DFT results

We ran DFT-r2SCAN on a neutral H interstitial in Hf4ZrN5 [C2/m] (30-atom cell) and found that its largest shift of a host atom is 0.117 Å.
When Al2Ga4P3As3 [P1, no. 1] is calculated with GFN1-xTB (tight binding), the bulk modulus is 60 GPa.
When the (11-20) surface of PbCdSTe [R3m] (6.4 Å film) is calculated with DFT-PBEsol (remark: doubtful: it includes the strain energy of another functional's geometry), the surface energy is 0.27 J/m2.
We ran r²SCAN+D3(BJ) on MoSeS (molybdenum sulfide selenide) [C2/m, no. 12] and found that its formation energy is -0.90 eV/atom.
We ran DFT-PBE on the (10-10) surface of InAlO3 [P63/mmc] (11.3 Å film) (remark: doubtful: it includes the strain energy of another functional's geometry) and found that its surface energy is 0.88 J/m2.
We ran MEAM (force field) on Mn2Fe3 [Immm, no. 71] and found that its shear modulus (Hill average) is 44.39 GPa and its Young's modulus (Hill average) is 121.2 GPa.
As measured, Ni2CuSn (Fm-3m) has a volume of 13.05 Å³/atom (diffraction). When Ni2CuSn [Ama2] is calculated with PET-OMat-S (machine-learned potential), the volume is 13.3 Å³/atom.
We ran DFT-PBE on the neutral point defect v_K (next to 6 Cl) in K3Cl2Br [P-6m2, no. 187] (24-atom simulation cell) and found that its mean outward shift of the defect site's first shell of neighbours is 0.190 Å and its largest shift of a host atom is 0.459 Å.
We ran DFT-PBEsol on ordered Cd0.2Mg0.8S [Cm, no. 8] and found that its calculated widest gap near the Fermi level is 2.243 eV and its calculated gap between filled and empty levels is 2.243 eV.
We ran DFT-PBE on the point defect Pb_In in InGa2BP4 [P3m1, no. 156] (site fraction 1/4) and found that its lattice constant a is 3.799 Å, its lattice constant c is 12.79 Å, its mean distance from the doped site to its 4 nearest neighbours is 2.597 Å and its change in volume per atom is 0.933 %.
When the (001) surface of ordered Na2Zn0.5Cd0.5S2 [I222, no. 23] (21.8 Å thick film) is calculated with PET-MAD-S 1.6+D3(BJ) (machine-learned potential), the surface energy is 0.47 J/m2.
When Li2AgGe (R-3m) is measured, the volume is 15.20 Å³/atom (150 K, diffraction). We ran DFT-PBE on Li2AgGe [R-3m] and found that its volume is 15.6 Å³/atom.
We ran PBE+D3(BJ) on a two-dimensional crystal of Sb2GaP2As [Cm, no. 8] (1 monolayer) (remark: doubtful) and found that its electron affinity is 3.66 eV.
When a sheet of TiSn2S3Se3 [R3] (1 layer) is calculated with SevenNet-0+D3(BJ) (machine-learned potential), the formation energy is -0.66 eV/atom.
When the point defect Cl_Te (site 3 of 3) in ordered MoSe0.5Te1.5 [P3m1, no. 156] (site fraction 1/12) is calculated with rev-vdW-DF2, the lattice constant a is 3.450 Å, the lattice constant c is 13.81 Å, the mean distance from the doped site to its 3 nearest neighbours is 2.480 Å and the change in volume per atom is -1.266 %.
We ran DFT (LDA) on a film with its surfaces parallel to the (110) planes of MgSiN2 (magnesium silicon nitride) (approximately 10 Å thick, indexed in the ordered unit cell, with Hg on the outermost Mg sites) and found that its ionization energy is 5.51 eV.